How well do first-principles methods describe C8H10I2 (C2/c)?

### Volume
| source | value | notes |
|---|---|---|
| experiment | 13.17 Å³/atom | 293 K, diffraction |
| r2SCAN+rVV10 | 12.16 Å³/atom | calculated |